How well do first-principles methods describe ThGa (Pnma)?

Volume. Calculations give 24.81 Å³/atom with PET-MAD-S 1.6 (machine-learned potential), 24.68 Å³/atom with PBEsol, 25.87 Å³/atom with PET-OMat-S (machine-learned potential), 26.23 Å³/atom with rVV10+SOC and 25.72 Å³/atom with r2SCAN. Experiment gives 25.58 Å³/atom (diffraction).